DFT results

crystal & symmetry & system & method & average volume per atom [Å³/atom] & experimental value \\
\hline
TiNiPt$_3$ & Cm & - & SevenNet-l3i5 (machine-learned potential) & 14.6 & - \\
K₂BaPtO₄ & I4̄m2, tetragonal & - & AM05 & 17.5 & - \\
Rb$_4$AgH$_5$ & R-3m & - & hybrid DFT (HSE06) & 22.4 & - \\
ZrTaFe$_2$ & P4/mmm & - & SevenNet-0 (machine-learned potential) & 15.3 & - \\
Sn2Pb9Si & P3m1 & - & PET-MAD-S 1.6 (machine-learned potential) & 38.4 & - \\
Ta$_2$NbSi$_2$C$_5$ & P3m1 & - & PET-MAD-S 1.6 (machine-learned potential) & 12.6 & - \\
ZrCoGa$_5$ & P4/mmm & - & PET-OMat-S (machine-learned potential) & 16.4 & - \\
CaMgSi$_3$ & Pmn2$_1$ & - & DFT (LDA) & 21.8 & - \\
BaMnGa$_2$Ge & P4/mmm & +1.2% biaxial strain in the (100) plane & DFT (r2SCAN) & 21.3 & - \\
Ba2Pd2Ag & C2/m & - & hybrid DFT (HSE06) & 27.4 & - \\
Ni$_5$AlAs & P4/mmm & - & LAK & 12.4 & - \\
BiP$_3$S$_6$ & P2$_1$/m & - & rVV10 & 22.7 & - \\
Cd$_3$SnSe$_4$ & I-42m & - & DFT (PBEsol) & 30.2 & - \\
Cu$_3$SeS & R3 & - & DFT (LDA) & 14.9 & - \\
Sc$_2$ZnO$_4$ & R3m & - & DFT (r2SCAN) & 12.2 & - \\
c-TiS$_2$ & - & -0.75% biaxial strain in the (110) plane & OFR2 & 18.9 & unstrained TiS2 (C2/m): volume 39.12 Å³/atom (diffraction) \\